PbTiO2 [Cmcm] / r²SCAN+U+rVV10 / average volume per atom 16.4 Å3/atom
Ag2 O2 Se1 [P213], spin-unpolarized / HSE06 / average volume per atom 17.9 Å3/atom
Cd1 S4 Sc2 [Cmcm] / r2SCAN / average volume per atom 20.3 Å3/atom
Au2 Ir1 O5 Pt2 [Pmn21] / r2SCAN / average volume per atom 12.6 Å3/atom
C3 N5 Y1 [Pmmn] / r²SCAN+rVV10 / average volume per atom 12.0 Å3/atom
NiGeRuO5 [Pnma] / r²SCAN+U / average volume per atom 11.7 Å3/atom
C1 Fe2 Ge1 La1 [Cmcm] / r2SCAN / average volume per atom 16.0 Å3/atom
Li2La2Ge3 [Cmcm] / r2SCAN / average volume per atom 21.8 Å3/atom [observed: volume = 21.55 Å³/atom (200 K, diffraction)]
NiGe2O5 [P-1] / r²SCAN+U / average volume per atom 10.5 Å3/atom
Bi2 Ca1 O6 Si1 [C2/c] / r2SCAN / average volume per atom 15.0 Å3/atom
Li4Mn4CN2S [P4/mmm] / r2SCAN / average volume per atom 11.5 Å3/atom
ordered Sc0.5In0.5N [P2/m] / r2SCAN / average volume per atom 13.4 Å3/atom
As2 Ba4 Te1 [P-4] / r²SCAN+rVV10 / average volume per atom 36.7 Å3/atom
B4 Ta1 Ti1 [Immm] / r2SCAN / average volume per atom 8.8 Å3/atom
O5 Pd1 Ru1 Y1 [C2/m] / r2SCAN / average volume per atom 14.2 Å3/atom
Nb1 O5 Sc2 [Pnnm] / r2SCAN / average volume per atom 13.0 Å3/atom
Ba1 Ca1 Sb4 Sn2 [Cm] / r2SCAN / average volume per atom 34.1 Å3/atom
Mg1 Te3 Zr1 [C2/m] / r²SCAN+rVV10 / average volume per atom 32.6 Å3/atom
In3 N5 Y2 [P63/mmc] / r2SCAN / average volume per atom 13.5 Å3/atom
Fe4 O9 Pb1 Te1 [Pmc21] / r2SCAN / average volume per atom 13.5 Å3/atom
Ba2 K1 Na1 S3 [R3m] / r²SCAN+rVV10 / average volume per atom 31.0 Å3/atom
La3Th4Ga3 [P4/mbm] / r2SCAN / average volume per atom 30.0 Å3/atom
Ga1 Nb1 O3 [P-1] / r2SCAN / average volume per atom 10.8 Å3/atom
Al1 As1 O4 [P-62c] / r²SCAN+rVV10 / average volume per atom 14.4 Å3/atom [observed: Al1 As1 O4 (P3121): volume = 13.66 Å³/atom (diffraction)]
MgMoO4 [P-1] / r2SCAN / average volume per atom 10.9 Å3/atom [observed: MgMoO4 (C2/m): volume = 13.23 Å³/atom (293 K, diffraction)]
Ni2FeRuO6 [R3] / r²SCAN+U / average volume per atom 10.1 Å3/atom
Fe3 Na1 O9 Zr2 [P-3c1] / r2SCAN / average volume per atom 11.5 Å3/atom
Hf2 N2 O1 [C2/c] / HSE06 / average volume per atom 12.5 Å3/atom
Mg7 Mn1 O14 V6 [R-3] / r²SCAN+U / average volume per atom 9.7 Å3/atom
K1 S1 Sb1 Se1 [P21/m] / vdW-DF3-opt2 / average volume per atom 28.9 Å3/atom
P1 Rh1 [Pbca] / r²SCAN+rVV10 / average volume per atom 14.7 Å3/atom
Ge1 O4 Ru1 [C2/m] / r2SCAN / average volume per atom 10.0 Å3/atom